Within HSEsol, gillespite (BaFeSi4O10) is found to have a rigidity modulus μ of the isotropic aggregate of 30.2 GPa, an effective isotropic Young modulus Y of 81.6 GPa, an isotropic transverse contraction ratio of 0.353, a stiffness matrix element C11 of 177 GPa, a stiffness matrix element C12 of 96.5 GPa and a stiffness matrix element C13 of 62.0 GPa.

half-Heusler ZrNiSn [F-43m, No. 216] was studied in vdW-DF3-opt2, where its rigidity modulus μ of the isotropic aggregate equals 75.5 GPa, its effective isotropic Young modulus Y equals 189 GPa, its isotropic transverse contraction ratio equals 0.255, its stiffness matrix element C11 equals 246 GPa, its stiffness matrix element C12 equals 70.7 GPa and its stiffness matrix element C13 equals 70.7 GPa. In experiments on it, the shear modulus is 85 GPa (half-Heusler, isotropic polycrystal, printed as c44, RUS), the Young's modulus is 214 GPa (half-Heusler, polycrystal, RUS) and the Poisson's ratio is 0.262 (half-Heusler, polycrystal, PECS sintered).

ZrB12 [Fm-3m, No. 225] was studied in revTPSS, where its rigidity modulus μ of the isotropic aggregate equals 212 GPa, its effective isotropic Young modulus Y equals 492 GPa, its isotropic transverse contraction ratio equals 0.159, its stiffness matrix element C11 equals 447 GPa, its stiffness matrix element C12 equals 138 GPa and its stiffness matrix element C13 equals 138 GPa. As measured, ZrB12 (Fm-3m) has a C11 of 443 GPa (low-temperature measurement) and a C12 of 129 GPa (low-temperature measurement).

hcp Cd [P63/mmc, No. 194] was studied in PBE+D3, where its rigidity modulus μ of the isotropic aggregate equals 19.6 GPa, its effective isotropic Young modulus Y equals 52.4 GPa, its isotropic transverse contraction ratio equals 0.340, its stiffness matrix element C11 equals 100 GPa, its stiffness matrix element C12 equals 47.8 GPa and its stiffness matrix element C13 equals 41.7 GPa. Experiment gives Cd (P63/mmc) a shear modulus of 24.2 GPa, a Young's modulus of 55 GPa (298 K), a Poisson's ratio of 0.3 (hexagonal, polycrystal), a C11 of 121.2 GPa (single crystal), a C12 of 39.8 GPa (hexagonal, single crystal, 293 K, isothermal) and a C13 of 40.6 GPa (single crystal, 298 K).

Within HSE06+D3, C15 YAl2 is found to have a rigidity modulus μ of the isotropic aggregate of 77.6 GPa, an effective isotropic Young modulus Y of 182 GPa, an isotropic transverse contraction ratio of 0.173, a stiffness matrix element C11 of 210 GPa, a stiffness matrix element C12 of 34.3 GPa and a stiffness matrix element C13 of 34.3 GPa. In the lab, it shows a C11 of 171 GPa.

cubic Laves phase NbCr2 was studied in BEEF-vdW, where its rigidity modulus μ of the isotropic aggregate equals 62.3 GPa, its effective isotropic Young modulus Y equals 171 GPa, its isotropic transverse contraction ratio equals 0.373, its stiffness matrix element C11 equals 296 GPa, its stiffness matrix element C12 equals 189 GPa and its stiffness matrix element C13 equals 189 GPa. In experiments on it, the shear modulus is 79.6 GPa (experiment quoted from Chu et al. 1995), the Young's modulus is 220 GPa (Laves) and the Poisson's ratio is 0.32 (experiment quoted from Thoma et al. 1997).

Within r²SCANh, wurtzite CdS [P63mc, No. 186] is found to have a rigidity modulus μ of the isotropic aggregate of 17.3 GPa, an effective isotropic Young modulus Y of 47.5 GPa, an isotropic transverse contraction ratio of 0.372, a stiffness matrix element C11 of 86.4 GPa, a stiffness matrix element C12 of 53.3 GPa and a stiffness matrix element C13 of 45.7 GPa. Experiment gives it a shear modulus of 15 GPa, a Young's modulus of 42 GPa (hexagonal, 293 K, polycrystal average from single-crystal data), a Poisson's ratio of 0.364 (isotropic average of measured elastic constants), a C11 of 84.2 GPa (hexagonal (6mm), single crystal), a C12 of 53.34 GPa and a C13 of 46.3 GPa (wurtzite).

wolframite-type InNbO4 was studied in AM05, where its rigidity modulus μ of the isotropic aggregate equals 63.2 GPa, its effective isotropic Young modulus Y equals 169 GPa, its isotropic transverse contraction ratio equals 0.335, its stiffness matrix element C11 equals 250 GPa, its stiffness matrix element C12 equals 142 GPa and its stiffness matrix element C13 equals 143 GPa.